Computed values

Ta2CSe2 in R-3m, rhombohedral; rVV10; V/N 18 Å3/atom
Sc2HfZrTi4Sb4 in Amm2, orthorhombic; r²SCAN+SOC; V/N 21 Å3/atom
barium zirconium oxide in I4/mcm, tetragonal, +3% equibiaxial strain in (001); DFT (r2SCAN); V/N 16 Å3/atom [experiment: unstrained BaZrO3 (Pm-3m): volume = 14.73 Å³/atom (diffraction)]
β-molybdenum monoboride; MACE-MPA-0 (machine-learned potential); V/N 10 Å3/atom [experiment: MoB (I41/amd): volume = 10.23 Å³/atom (diffraction)]
C2HgN2S2 in C2/m; rVV10; V/N 20 Å3/atom [experiment: volume = 20.12 Å³/atom (diffraction)]
Rb2AuCuSe2 in C2/m, monoclinic; DFT-LDA; V/N 31 Å3/atom
Rb2CaThO4 in P2/m, monoclinic, +3.6% equibiaxial strain in (010); optB86b-vdW; V/N 19 Å3/atom
Cd3ZnSTe3 in R3m, rhombohedral, +3% equibiaxial strain in (11-20); DFT (PBEsol); V/N 31 Å3/atom
RbTe in Pbam, orthorhombic; PET-OMAD-S (machine-learned potential); V/N 38 Å3/atom
SrPtZnAl2 in I4mm, tetragonal; DFT (r2SCAN); V/N 20 Å3/atom
potassium lanthanum sulfide in R-3m, rhombohedral, +3% uniaxial deformation along [1-100]; DFT (PBEsol); V/N 29 Å3/atom [experiment: unstrained KLaS2 (R-3m): volume = 28.79 Å³/atom (300 K, diffraction)]
NaTl2NbSe4 in I-42m, tetragonal; DFT (r2SCAN); V/N 30 Å3/atom
CaCd2GeSi in I4mm; MACE-MPA-0 (machine-learned potential); V/N 22 Å3/atom
BiP3S2Te4 in R3m, rhombohedral; rVV10; V/N 26 Å3/atom
Sr2SiGeO6 in Fm-3m, cubic; DFT (r2SCAN); V/N 10 Å3/atom
Fe2GaGe in Fm-3m, cubic; PET-OMat-S (machine-learned potential); V/N 12 Å3/atom
Rh2CdHg3 in Cmmm, orthorhombic, +1.5% uniaxial deformation along [010]; HISS+SOC; V/N 18 Å3/atom
hcp elemental magnesium in P6_3/mmc, hexagonal; EAM (force field); V/N 23 Å3/atom [experiment: volume = 23.79 Å³/atom (diffraction)]
BaMg4Ga2Sn in P4/mmm, tetragonal; PET-OMAD-S (machine-learned potential); V/N 25 Å3/atom
LaAgCdSb2 in P3m1, trigonal, at 4 GPa; DFT (PBEsol); V/N 26 Å3/atom
RbLaSSe in R3m, rhombohedral; r²SCANh; V/N 32 Å3/atom
GdFe2 in F-43m, cubic; hybrid DFT (HSE06) (remark: doubtful); V/N 18 Å3/atom
Ag2SeS in Cm, monoclinic; HISS (remark: doubtful: it relaxed to a cell whose proportions differ from the given one's by over 8%); V/N 22 Å3/atom
Y2O2IBr in C2/m, monoclinic; HSE06+D3(BJ); V/N 21 Å3/atom
CuCdAlS3 in Cm, monoclinic; hybrid DFT (HSE06); V/N 21 Å3/atom
In2Al3N5 in R-3m, rhombohedral, -1% uniaxial deformation along [11-20]; DFT (PBEsol); V/N 10 Å3/atom
Hf3Nb3Au2 in R32, rhombohedral; r²SCAN+rVV10; V/N 19 Å3/atom
Na3BrF2 in P-3m1, trigonal; hybrid DFT (HSE06); V/N 17 Å3/atom
Co3CuAl2 in P4mm, +1.5% biaxial strain in the (001) plane; MACE-MPA-0 (machine-learned potential); V/N 12 Å3/atom
YGaN2 in P-4m2, tetragonal; DFT-LDA; V/N 14 Å3/atom
thortveitite-type indium pyrosilicate; DFT (PBEsol); V/N 12 Å3/atom [experiment: volume = 11.89 Å³/atom (300 K, diffraction)]
ScPdSn in F-43m, cubic; DFT (r2SCAN); V/N 22 Å3/atom